Measurements on HgF2 (Fm-3m) find a formation enthalpy of -405 kJ/mol (298 K). r2SCAN+D3 gives cubic HgF2 an energy of formation of -1.63 eV/atom. Measurements on SrFe2As2 (I4/mmm) find a = 3.929, c = 12.317 Å. HSE predicts that SrFe2As2 [I4/mmm] has a lattice constant a of 3.993 Å and a lattice constant c of 13.010 Å.